Computed values

We ran GGA-PBEsol on cubic ZrN and found that its cell parameter a is 4.555 angstrom, its ρ is 7.398 g/cm^3 and its mean nearest-neighbor separation is 2.277 angstrom. In experiments on it, a = 4.567 Å (NaCl type) and the density is 7.3 g/cm³ (B1, X-ray).
We ran GGA-PBE on rhombohedral ordered Sc₀.₆Al₀.₄N [R3̄m, rhombohedral] (-4.5% isotropic strain within the (0001) plane) and found that its strain perpendicular to the (0001) plane is 1.602 %.
We ran PET-OMat-S (machine-learned potential) on YMn2Sb2 [P-3m1] and found that its bulk elastic modulus is 49 GPa.
When 21R-SiC (ε_[11̄00] = -2%, uniaxial) is calculated with GGA-PBEsol, the cell parameter a is 3.038 angstrom, the lattice constant c is 52.98 angstrom, the ρ is 3.261 g/cm^3, the mean nearest-neighbor separation is 1.867 angstrom, the min. Si–1NN distance is 1.867 angstrom and the maximum first-shell Si–neighbour separation r_max is 1.892 angstrom. When unstrained SiC (21R (ccchcch stacking), R3m) is measured, a = 3.073, c = 52.78 Å (hexagonal axes). When unstrained SiC (6H, P63mc) is measured, the density is 3.21 g/cm³.
We ran GGA-PBEsol on monoclinic NbTaO₅ [Pm, monoclinic] (-1.2% isotropic strain within the (001) plane) and found that its cell parameter a is 3.792 angstrom, its lattice constant b is 3.806 angstrom, its lattice constant c is 6.829 angstrom, its ρ is 6.203 g/cm^3, its mean nearest-neighbor separation is 1.903 angstrom and its min. Ta–1NN distance is 1.910 angstrom.
We ran GGA-PBE on orthorhombic NiPdPtFe [Pmmm, orthorhombic] and found that its mean density of states in a window of roughly ±0.2 eV centred on EF is 0.876 states/eV per atom, its ⟨vF⟩ is 3.083 10⁵ m/s, its spin polarisation near the Fermi level is -56.41 % and its largest on-site spin moment is 3.185 μ_B.
When L12 AlCu₃ [Pm3̄m, cubic] is calculated with WC (remark: doubtful: it includes the strain energy of another functional's geometry), the structural energy difference relative to the Pmmm form is -37.40 meV/atom.
We ran TPSS on orthorhombic SnTiPb₂O₆ [Pmm2, orthorhombic] and found that its direction-averaged hole mass mh (harmonic mean) is 0.668 m_0.
When monoclinic SnGeSi₂O₈ [C2, monoclinic] is calculated with GGA-PBEsol (remark: without LO-TO splitting), the ω_max(Γ) is 1073 cm-1.
When Ru7Co [P4/mmm] is calculated with GGA-PBEsol, the cell parameter a is 5.277 angstrom, the lattice constant c is 3.729 angstrom, the ρ is 12.25 g/cm^3, the mean nearest-neighbor separation is 2.612 angstrom, the min. Ru–1NN distance is 2.592 angstrom and the maximum first-shell Ru–neighbour separation r_max is 2.685 angstrom.
When orthorhombic BaTeSe [Fmmm, orthorhombic] is calculated with PET-OMat-S (machine-learned potential), the lowest Γ-point phonon frequency excluding acoustic modes (imaginary reported as negative) is -31.47 cm-1.
We ran r²SCAN on hcp Hf [P63/mmc] and found that its volume is 22 Å³/atom. As measured, it has a volume of 22.38 Å³/atom (diffraction).